At the r2SCAN+rVV10 level, V2MoSe6 (P-6m2) (under uniaxial strain of +2% in the [11-20] direction) (remark: doubtful: the gap is so narrow that the bands may be crossed or inverted) shows a calculated energy band gap of 0.04 eV. According to HSE06, perovskite potassium tantalate (+1% (110) biaxial strain, out-of-plane dimension fixed) has a calculated energy band gap of 3.43 eV. As measured, unstrained KTaO3 (Pm-3m) has a band gap of 3.6 eV (powder, diffuse reflectance absorption spectroscopy). According to rev-vdW-DF2, WVSTe3 (P3m1) ((0001)-layered antiferromagnetic order) has a DOS within ~0.4 eV of E_F of 0.444 states/eV per atom, a max. atomic spin moment m_s of 0.762 Bohr magnetons and an energy difference E − E_FM (reference initialized as FM) of -0.06 meV per V atom. According to LDA, CsLiTlBi (R3m) has a calculated minimum direct energy gap of 0.857 eV. At the rev-vdW-DF2 level, SnTeS4 (P1) shows a mean atomic volume of 24.0 Å³ per atom. According to PBEsol, ordered Mg0.5Zn0.5S0.5Se0.5 (R3m) has a calculated minimum direct energy gap of 1.560 eV. At the rev-vdW-DF2 level, Ti2SnZrS8 (P3m1) (remark: doubtful: the gap is so narrow that the bands may be inverted) shows a m_h* (harmonic average over directions) of 0.812 mₑ. At the CAM-B3LYP level, stannite Cu2CdGeTe4 (under +4.5% shear between [110] and [001]) shows a calculated energy band gap of 2.78 eV. According to PBEsol, Ti4WCo (Cmmm) has a θ_D from elastic constants of 344.4 K. According to M06-SX, beta-molybdenum disilicide (P6222) ((10-10) biaxial strain, ε = +1.6%) has a calculated energy band gap of 0.77 eV. At the AM05 level, CdHfN2 (I41/amd) (remark: doubtful: it includes the strain energy of another functional's geometry) shows an enthalpy of formation of -0.75 eV per atom. At the HSE06 level, HfSnO4 (P-4m2) (at 3 GPa) shows a calculated energy band gap of 3.37 eV.